First-principles data

LDA predicts that ordered MoSe₁.₂₅Te₀.₇₅ (space group Pm) has a volume of 21.6 A^3/atom.
PBEsol predicts that YSbO₄ (space group I4₁/amd) has a volume of 14.6 A^3/atom.
r2SCAN gives RhCuAl₄ (space group P4/mmm) (at 5 GPa) a volume of 15.8 A^3/atom.
PBE gives IrMoO₅ (space group Amm2) (-2.4% (001) biaxial strain) a volume of 12.8 A^3/atom.
PBE gives GaSc₃O₆ (space group R3̄) (at 3 GPa) a volume of 11.8 A^3/atom.
rigid-ion Morse (force field) predicts that MgZnO2 (space group P3m1) (+1.5% uniaxial strain along [11-20]) has a volume of 11.9 A^3/atom.
PBE gives ordered Cd₀.₂₅Zn₀.₇₅O (space group P3m1) a volume of 13.5 A^3/atom.
PBE+D3(BJ) gives ordered MoS₀.₅Se₁.₅ (space group P3̄m1) (P3̄m1 ordering, 5% unlike pairs) a volume of 19.1 A^3/atom.
PBE gives CaZn₂ (space group P6₃/mmc) a volume of 20.3 A^3/atom.
Experimentally, MnPt3 (Pm-3m) has a volume of 14.83 Å³/atom (diffraction). MACE-MPA-0 (machine-learned potential) gives L12 MnPt₃ a volume of 15.2 A^3/atom.
Experimentally, unstrained BaTiO3 (R3m) has a volume of 12.84 Å³/atom (diffraction). PBEsol predicts that rhombohedral barium titanium oxide (uniaxial strain ε = -3% along [0001]) has a volume of 12.5 A^3/atom.
PET-OMat-S (machine-learned potential) gives Sn4GeSi7 (space group Cm) a volume of 25.4 A^3/atom.
GFN1-xTB (tight binding) gives SiC₃ (space group P6̄m2) a volume of 12.2 A^3/atom.
PBEsol predicts that PbGe (space group F4̄3m) has a volume of 31.4 A^3/atom.
r2SCAN+SOC predicts that GaBi (space group R-3m) has a volume of 26.9 A^3/atom.
PET-OMAD-S (machine-learned potential) gives ordered Hf₀.₅Zr₁.₅CN (space group Cm) (-3% (001) biaxial strain) a volume of 11.6 A^3/atom.
PET-OMat-S (machine-learned potential) gives ZrSnS₄ (space group Cmmm) a volume of 23.7 A^3/atom.
SevenNet-0 (machine-learned potential) predicts that cubic CsTlCl3 (space group Fm-3m) (-3% uniaxial strain along [111]) has a volume of 36.1 A^3/atom.
PET-OMat-S (machine-learned potential) gives TaNbCN (space group P3m1) (+2.4% (112̄0) biaxial strain) a volume of 14.1 A^3/atom.
In experiments on HfSiO4 (I41/amd), the volume is 10.73 Å³/atom (diffraction). PET-OMat-S+D3(BJ) (machine-learned potential) gives hafnium orthosilicate (HfSiO₄) (space group Cmmm) a volume of 10.2 A^3/atom.
PET-OMat-S (machine-learned potential) gives FeCoNi2 (space group Pmm2) a volume of 11.0 A^3/atom.
PET-OMat-S (machine-learned potential) predicts that PtAgCu2 (space group R-3m) has a volume of 14.4 A^3/atom.
In the lab, TiN (Fm-3m) shows a volume of 9.49 Å³/atom (diffraction). r2SCAN predicts that titanium mononitride (TiN) has a volume of 9.5 A^3/atom.
LDA gives Ba2AsTaO6 (space group Fm-3m) a volume of 13.7 A^3/atom.
vdW-DF-C09 gives Ta₃Ir₂Co₆Al (space group Cm) (at 12 GPa) a volume of 12.5 A^3/atom.
PBEsol predicts that SnSi₂ (space group Cm) has a volume of 24.3 A^3/atom.
PBEsol predicts that Ba2NbSnO6 (space group P4/mmm) (-0.75% biaxial strain in the (001) plane) has a volume of 14.1 A^3/atom.
Measurements on MoIr (Pmma) find a volume of 14.64 Å³/atom (diffraction). r2SCAN+rVV10 gives MoIr (space group R3̄m) a volume of 14.7 A^3/atom.
PBEsol predicts that ordered NaTa₀.₅Nb₀.₅O₃ (space group Amm2) has a volume of 16.5 A^3/atom.
In experiments on Se (P3221), the volume is 27.10 Å³/atom (diffraction). PET-OMat-S+D3(BJ) (machine-learned potential) gives t-elemental selenium a volume of 25.3 A^3/atom.
PET-OMAD-S (machine-learned potential) gives ordered PbZr₀.₆Ti₀.₄O₃ (space group Cm) (uniaxial strain ε = +1% along [100]) a volume of 13.6 A^3/atom.
PBEsol predicts that Ti₄CN (space group I4̄m2) (-1% (001) biaxial strain) has a volume of 12.5 A^3/atom.